Calculated properties

Task: estimate the AM05 result for Be2 O2 S1 Se1 (space group R3m).
Answer: density of states within about 0.2 eV of the Fermi level 0.175 states/eV per atom

Q: What does GFN1-xTB (tight binding) give for β-Si₃N₄ (under uniaxial strain of -2% in the [11̄00] direction)?
A: The mean electron effective mass is 1.30 electron masses.
Experiment gives Si3N4 (amorphous) an electron mass of 0.5 m_e (film, approximate value).

Q: What does DFT-PBEsol give for Ba2 Cu1 Se6 Te1 (space group I4/m)?
A: The lowest optical phonon at the zone centre (negative if imaginary) is -37.65 cm⁻¹.

Q: What does PET-MAD-S 1.6 (machine-learned potential) give for SnGe3 (space group P3m1) (+3% shear strain between [1-100] and [11-20]) (remark: without LO-TO splitting)?
A: The highest zone-center phonon frequency is 273 cm⁻¹.

Task: estimate the LDA (VWN) result for MgLa2O4 (space group I4/mmm) (+1.6% biaxial strain in the (001) plane, other dimensions held).
Answer: mean electron effective mass 0.58 electron masses

Q: What does DFT-PBE give for a freestanding sheet of S2 Sn1?
A: The theoretical band gap is 1.49 eV.

Task: estimate the DFT-r2SCAN result for Ga1 In1 Sc2 Se6 (space group P3̄m1).
Answer: lowest optical phonon at the zone centre (negative if imaginary) -47.67 cm⁻¹

Q: What does SCAN give for Hf1 O2 (space group Pbcn)?
A: The mean electron effective mass is 0.98 electron masses.

Task: estimate the PBE+D3 result for 2H-CdI2 (space group P-3m1).
Answer: volume 36.1 Å³ per atom
Experimentally, CdI2 (P3m1) has a volume of 35.48 Å³/atom (diffraction).

Q: What does DFT-PBEsol give for Li3 Nb1 S4 (space group P4̄3m) (+2.25% equibiaxial strain in (001))?
A: The volume is 28.3 Å³ per atom.

Task: estimate the PBE+D3(BJ) result for In2SeS (space group R3m) (+0.75% biaxial strain in the (0001) plane).
Answer: lattice constant a 3.989 Å, lattice constant c 24.38 Å, density 5.051 g/cm³, mean distance to the nearest neighbour 2.605 Å, shortest distance from In to its first shell of neighbours 2.562 Å and longest distance from In to its first shell of neighbours 2.796 Å

Task: estimate the HSEsol result for S5 Se3 Sn4 (space group Pm) (Pm ordered phase, 46% dissimilar pairs).
Answer: theoretical band gap 1.27 eV
Measurements on SnS1.25Se0.75 (alloy, P-3m1) find an optical gap of 1.71 eV (300 K, piezoreflectance).